trigonal Ca2MgO3 [P-3m1]
functional: diffusion Monte Carlo on cohesion (with LDA's fixed nodes, against r²SCAN)
DMC correction to the cohesive energy: -0.18 eV/atom

tetragonal Mg2MnF6(110) surface [P42/mnm]
functional: r²SCAN+U
γ_surf: 0.68 J m-2

orthorhombic Cs2PdAs2 [Cmcm]
functional: r²SCAN+rVV10
remark: the magnetic order is undecided
largest atom-resolved magnetic moment: 0.14 μB
saturation magnetization: 0.06 T
modulus of the electron spin polarization P(EF): 46 %

triclinic La5Mo4O16 [P1]
functional: r²SCAN+U
rigidity modulus: 59 GPa
elastic modulus (E): 155 GPa

orthorhombic Cs2LiVO4 [Cmc21]
functional: r2SCAN
atomic volume: 18.9 A^3/atom
measured: volume 19.02 Å³/atom (diffraction)

double perovskite barium iron molybdate
functional: r2SCAN
ρ: 6.61 g/cc
energy relative to competing phases: -14 meV per atom
cohesive energy: 5.72 eV/atom
density of states at the Fermi energy: 0.18 per eV per atom

merwinite (tricalcium magnesium disilicate)
functional: diffusion Monte Carlo on cohesion (with LDA's fixed nodes)
E_coh (DMC): 6.085 eV/atom

PbSb2O6-type strontium metaantimonate [P-31m]
functional: AFQMC on cohesion (against r²SCAN)
cohesive energy correction ΔE_coh from AFQMC: -0.04 eV/atom

Magnéli phase V5O9
functional: PBE0
calculated smallest valence-to-conduction band separation at the same k-point: 2.35 eV
ρ: 4.67 g/cc
energy relative to competing phases: 7 meV per atom
measured: band gap 0.2 eV

orthorhombic Th3AuC [Cmcm]
functional: PBEsol+DMFT at 600 K with a fixed double counting, paramagnetic
DMFT spectral gap in the paramagnetic state: 0.0 eV
effective mass enhancement from dynamical mean-field theory: 1.00
γ_DMFT per f.u.: 9.4 mJ/(mol K²)
largest equal-time local moment along one axis in DMFT: 0.64 μB
largest screened local moment along one axis from paramagnetic DMFT: 0.00 μB

Zr2GaN [P63/mmc]
functional: HSE06
calculated energy band gap: 0.00 eV

Rb4H4Te2O10·10H2O [P-1]
functional: the RPA on the volume (on r²SCAN's orbitals)
equilibrium volume V0 within the random phase approximation (RPA): 10.64 A^3/atom

monoclinic SrGeSe2 [Cc]
functional: r²SCAN+rVV10
formation energy from the elements: -1.28 eV/atom

cubic Ti6InSb [Pm-3]
functional: r2SCAN
formation energy from the elements: -0.32 eV/atom

cubic CaCu3Rh4O12(100) surface [Im-3]
functional: r2SCAN
γ_surf: 1.35 J m-2

K2HgSe2 [I4/mmm]
functional: r2SCAN
formation energy from the elements: -1.01 eV/atom

monoclinic Hf3ZrO [Cm]
functional: the RPA on formation and cohesion (on r²SCAN's orbitals)
cohesive energy E_coh from ACFDT-RPA: 6.60 eV/atom

rhombohedral SbSiTe3 [R-3]
functional: a photovoltaic cell's simulation (drift-diffusion, with HSE06's gap and AMSET on r²SCAN's bands)
PCE under a 520 nm laser: 10.9 %
PV cell fill factor under monochromatic laser light at 520 nm: 68 %
Jsc/Pin (520 nm laser): 419 mA/W
open-circuit voltage (VOC) at a laser wavelength of 520 nm: 0.38 V

tetragonal LiCu2TaSe4 [P-42m]
functional: HSE06 with spin-orbit coupling
Eg,dir − Eg (HSE06+SOC): 0.46 eV
decrease in the HSE06 bandgap on including SOC: 0.02 eV

rhombohedral Mg2AlCr3S8 [R-3m]
functional: HSE06
calculated energy band gap: 2.84 eV

tetragonal AgZn2InTe4 [I-42m]
functional: r²SCAN+rVV10
rigidity modulus: 18 GPa
elastic modulus (E): 49 GPa

hexagonal Zr2Mn4P3 [P-62m]
functional: r2SCAN
magnetic moment: 0.00 μB per atom

monoclinic LaRhGe [P21/c]
functional: r2SCAN
atomic volume: 21.9 A^3/atom

tetragonal Ba5Y8Mn4O21(110) surface [I4/m]
functional: r2SCAN
ionization potential (IP): 2.35 eV

tetragonal In2TeS2 [I41md]
functional: HSE06, with r²SCAN's spin-orbit correction
calculated bandgap of the PV cell absorber: 2.40 eV

MnF6 [P-1]
functional: r²SCAN+U
B0: 12 GPa

cubic TlAlO2 [Fd-3m]
functional: HSE06
calculated energy band gap: 3.44 eV

wadeite (K2ZrSi3O9)
functional: r²SCAN+rVV10
ρ: 3.15 g/cc
energy relative to competing phases: -5 meV per atom
cohesive energy: 6.29 eV/atom
measured: density 3.15 g/cm³ (wadeite)

orthorhombic V5B6 [Cmmm]
functional: r2SCAN
B0: 291 GPa

Zr3Co8Cu [R-3m]
functional: r2SCAN
calculated energy band gap: 0.00 eV

Sr3Si4P6 [P-1], no spin
functional: r2SCAN
formation energy from the elements: -0.78 eV/atom

orthorhombic Lu3Fe2Si3 [Cmcm]
functional: r2SCAN
magnetic moment: 0.00 μB per atom